First-principles data

We ran rVV10 on sulvanite Cu<sub>3</sub>VS<sub>4</sub> and found that its heat of formation is -0.6 eV atom⁻¹.

We ran revPBE+D3 on double perovskite Ca<sub>2</sub>AlTaO<sub>6</sub> and found that its heat of formation is -3.1 eV atom⁻¹.

We ran PBE0 on BiMg<sub>2</sub>VO<sub>6</sub> [Pnma] and found that its heat of formation is -2.4 eV atom⁻¹.

We ran HSE on Cs<sub>2</sub>Hg<sub>3</sub>S<sub>4</sub> [Ibam] and found that its heat of formation is -0.7 eV atom⁻¹.

When LaCu<sub>2</sub> [P6/mmm] is calculated with rVV10, the heat of formation is -0.3 eV atom⁻¹.

We ran LAK on BaSrTi2O6 [Fm-3m] and found that its heat of formation is -3.4 eV atom⁻¹.

We ran vdW-DF3-opt2 on tetragonal CsAuCl3 perovskite [I4/mmm] and found that its heat of formation is -1.2 eV atom⁻¹.

We ran r2SCAN0 on orthorhombic lanthanum indate and found that its heat of formation is -2.8 eV atom⁻¹.

When bismuth telluroiodide [P3m1] is calculated with GGA-PBEsol, the heat of formation is -0.3 eV atom⁻¹. When BiTeI (P3m1) is measured, the formation enthalpy is -82.58 kJ/mol, or -0.2853 eV/atom (298 K, EMF data of Aliev and Babanly 2008).

We ran vdW-DF2 on YNiSi3 [Cmmm] and found that its heat of formation is -0.4 eV atom⁻¹.

When gallium trichloride [C2/m] is calculated with r²SCAN, the heat of formation is -1.3 eV atom⁻¹. When GaCl3 (C2/m) is measured, the formation enthalpy is -525 kJ/mol (298 K, thermochemical tables).

When silicon pyrophosphate [Pa-3] is calculated with PBE0, the heat of formation is -2.4 eV atom⁻¹.